Simulation summary

Co2 Ni1 Si6 in P-3m1, +2.4% strain applied along the [0001] axis; DFT-PBE; average strain perpendicular to the loading direction -0.495 %
MgZn4O5 in C2/m, -0.5% biaxial strain in the (001) plane; DFT-PBEsol (remark: without LO-TO splitting); highest phonon wavenumber at q = 0 (without LO–TO splitting) 507 1/cm
HfPtGe2 in Pmn21, -2% biaxial strain in the (001) plane; PET-OMAD-S (machine-learned potential); volume 17.3 A^3/atom
Ir1 Si1 in F-43m; DFT-PBEsol; ΔEf -0.09 eV/atom [experiment: Ir1 Si1 (Pnma): formation enthalpy -128.8 kJ/mol (powder, high-temperature direct synthesis calorimetry)]
Mo3 S6 Te2 W1 in Imm2, (010) in-plane biaxial strain of +3%, no out-of-plane cell relaxation; rev-vdW-DF2; energy relative to the unstrained structure 24.20 meV/atom; mean in-plane stress (negative in compression) 6.240 GPa
Mg2GeSiO6 in R3; DFT-HSE06; computed energy band gap 6.53 eV
Al1 B3 N4 in Imm2, at 6 gigapascals; PBE+D4 (remark: doubtful); CBM effective mass 0.74 m_e
Nb1 W1 in P4/nmm; PW91; DOS within ~0.2 eV of EF 0.637 states/eV per atom
RuIr2NbO8 in Cmm2, -1.6% uniaxial strain along [001]; vdW-DF-cx; DOS within ~0.4 eV of EF 0.448 states/eV per atom; max. atomic spin moment ms 0.001 μB
Ge1 Li2 O6 Te1 in R3, (0001)-plane biaxial strain: +1%; DFT-PBE; CBM effective mass 0.56 m_e
Cl6 Rb2 Sc1 Tl1 in Fm-3m; DFT-PBEsol; computed energy band gap 3.18 eV
Bi1 Li6 Sb1 in R-3m; DFT-PBEsol (remark: without LO-TO splitting); highest phonon wavenumber at q = 0 (without LO–TO splitting) 411 1/cm
HgZn2Sn in F-43m; DFT-PBE; DOS within ~0.2 eV of EF 0.376 states/eV per atom; ⟨vF⟩ 11.43 10⁵ m/s
Hf1 O4 Zr1 in P21/m; DFT-PBE; volume 11.4 A^3/atom
Nb1 Si2 V1 in Pmmm; DFT-PBE; computed energy band gap 0.00 eV
Al1 As1 Ga2 P2 in Imm2; PET-OMat-S (machine-learned potential); ΔEf -0.45 eV/atom
C2 Hf1 Ta1 in R-3m; DFT-PBE; volume 11.8 A^3/atom
Se2 Ta1 Te2 W1 in P3m1, (0001)-plane biaxial strain: -1.5%; PBE+D3(BJ); cell parameter a 3.376 angstrom; unit cell dimension c 26.74 angstrom; crystal density 9.788 g/cc; mean nearest-neighbour (NN) spacing 2.643 angstrom; smallest first-neighbour distance of tungsten 2.543 angstrom; maximum distance from W to its first-shell neighbors 2.713 angstrom
Mn1 Zn1 in Pm-3m; SevenNet-l3i5 (machine-learned potential) (remark: not the ground state; without LO-TO splitting); highest phonon wavenumber at q = 0 (without LO–TO splitting) 233 1/cm
Al1 C1 Mn3 in Pm-3m; PW91; net spin moment 0.77 μB/atom [experiment: saturation moment per atom 0.726 μB (powder, 77 K, Faraday balance)]
RuNbO4 in Cmmm, +2% biaxial strain in the (001) plane; DFT-PBEsol; volume 11.2 A^3/atom
HfSnO4 in Cmmm, on the lattice of HfGeO4; PBE0@PBE; computed energy band gap 6.08 eV
kesterite-type Cu2ZnSnS4; GLLB-SC; computed energy band gap 1.01 eV
Cd1 F2 in P42/mnm; PET-MAD-S 1.6+D3(BJ) (machine-learned potential); ΔEf -2.46 eV/atom [experiment: Cd1 F2 (Fm-3m): formation enthalpy -164.9 kcal/mol (298 K)]